Simulation summary

Compound & Space group & System & expt. & Method & Remark & Result \\
\hline
AsGa2P (100) & Pmn21 & 5.9 Å film & GaP0.5As0.5 (alloy, F-43m): smallest direct gap = 2.04 eV (polycrystal, 1e+17 carriers per cm³, 300 K, electroreflectance) & PBE+D3(BJ) & - & calculated smallest direct gap 1.372 eV \\
S8Sn3Zr & C2/m & - & - & SevenNet-l3i5+D3(BJ) (machine-learned potential) & without LO-TO splitting & highest zone-center phonon 333 cm⁻¹ \\
CdHgS4Zn2 (010) & Cm & 3.9 Å film & - & GGA-PBE & - & electron affinity 3.18 eV \\
Cl3FeRb & P63/mmc & - & ordered moment = 2 μB (for Fe, 1.6 K, neutron powder diffraction) & DFT-LDA & - & density of states within about 0.2 eV of the Fermi level 1.167 states/eV per atom; spin polarisation near the Fermi level -100 %; largest spin moment on one atom 3.365 μB \\
CuO4Sn3 & Pmm2 & isolated sheet, 3 layers & - & PBE+D3+U & - & calculated band gap 0.00 eV \\
F6GeKNa (110) & F-43m & 8.8 Å film & - & revPBE+D3(BJ) & - & ionization energy 8.25 eV \\
S3Sb4Te3 & P-1 & neutral interstitial S (S_i), 30-atom cell, from the pure elements & - & GGA-PBEsol & - & formation energy 1.82 eV \\
L12 Fe3Pd (111) & - & 6.5 Å film & - & GGA-PBE & - & magnetic moment 2.29 μB per atom \\
CoHfSi (110) & F-43m & 4.0 Å film & - & GGA-PBEsol & - & surface energy 2.02 J/m² \\
scandium sesquioxide (0001) & P-3m1 & 11.1 Å film & - & GGA-PBE & - & electron affinity 3.10 eV \\
In2N8Sc5Y & R3m & S incorporated on the N sublattice (S_N) (site 7 of 8), 1 in 24 & - & SevenNet-0+D3(BJ) (machine-learned potential) & - & substitution energy 0.58 eV \\
Ba2N & R-3m & (11-20) surface, 7.9 Å film & - & DFT-LDA & doubtful & density of states within about 0.2 eV of the Fermi level 0.192 states/eV per atom \\
2H β-gallium monoselenide & - & isolated sheet, 2 layers & bulk GaSe (P63/mmc): smallest direct gap = 1.97 eV (powder, diffuse reflectance) & DFT-LDA & - & calculated smallest direct gap 1.567 eV \\
BiSbSeTe2 & - & isolated sheet & - & GGA-PBEsol & doubtful & ionization energy 5.14 eV \\
Al2BiSb & Pm & neutral Sb antisite on the Al site (Sb_Al) (site 6 of 6), 24-atom cell & - & GGA-PBEsol & - & calculated gap between filled and empty levels 0.000 eV \\
PbS2Sn (11-20) & R-3m & 4.2 Å film & - & HSEsol & - & electron affinity 3.19 eV \\
potassium tetrafluorogallate (100) & I-4m2 & 7.4 Å film & - & LAK & doubtful: it includes the strain energy of another functional's geometry & surface energy 0.14 J/m² \\
PSnSr (100) & P4/nmm & 6.5 Å film & - & GGA-PBEsol & - & density of states within about 0.2 eV of the Fermi level 0.252 states/eV per atom \\
Mo4SSe4Te3 & P3m1 & neutral Se antisite on the Te site (Se_Te) (site 1 of 3), 48-atom cell & - & r2SCAN+D3(BJ) & - & mean outward shift of the defect site's first shell of neighbours -0.039 Å; largest shift of a host atom 0.039 Å \\
cadmium metastannate (001) & C2/m & 7.0 Å film & bulk CdSnO3 (perovskite): band gap = 3.0 eV & GGA-PBE & - & calculated band gap 1.40 eV \\
hafnium(IV) silicate (010) & Cmmm & 6.6 Å film & - & GGA-PBE & - & surface energy 0.91 J/m² \\
HfO8Ti2W & Cmm2 & neutral O vacancy (V_O) (site 3 of 4), 24-atom cell & - & GGA-PBEsol & - & density of states within about 0.4 eV of the Fermi level 0.336 states/eV per atom; net spin moment of the cell 0.001 μB; largest spin moment on one atom 0.000 μB \\
CoHfNiSi2 & I-4m2 & - & - & r²SCAN & - & formation energy -0.72 eV per atom \\
ZrGeO4 & I41/a & (001) surface, 8.0 Å film & - & optB88-vdW & - & calculated smallest direct gap 3.512 eV \\
Fe3TiV2 & P-3m1 & - & - & GGA-PBEsol & - & magnetic moment 0.25 μB per atom \\
Ge4SSeTe2 & Cm & (010) surface, 6.0 Å film & - & GGA-PBEsol & - & surface energy 0.42 J/m² \\
CdNiTe4Ti & R3m & isolated sheet, 2 layers & - & rev-vdW-DF2 & - & density of states within about 0.2 eV of the Fermi level 0.780 states/eV per atom \\
Na3As-type Rb3As & P63/mmc & - & a = 6.057, c = 10.73 Å (Na3As type) & GGA-PBE & - & lattice constant a 6.174 Å; lattice constant c 10.89 Å; density 3.062 g/cm³; mean distance to the nearest neighbour 3.569 Å; shortest distance between two atoms 3.565 Å \\
WGeSi & Cmcm & (010) surface, 4.0 Å film & - & r²SCAN & doubtful & density of states within about 0.2 eV of the Fermi level 0.379 states/eV per atom \\
lithium fluoride & Fm-3m & H incorporated on the F sublattice (H_F), 1 in 27 & - & SevenNet-0 (machine-learned potential) & - & substitution energy 4.89 eV \\
CGe2Sn3 (11-20) & P3m1 & 4.1 Å film & - & r²SCAN & - & electron affinity 4.11 eV \\
B2C2Pb & I4/mcm & - & - & GGA-PBEsol & doubtful & elastic constant C44 24.74 GPa; Poisson's ratio (Hill average) 0.302; longitudinal speed of sound in a polycrystal 5.429 km/s; transverse speed of sound in a polycrystal 2.890 km/s; elastic Debye temperature 414.3 K \\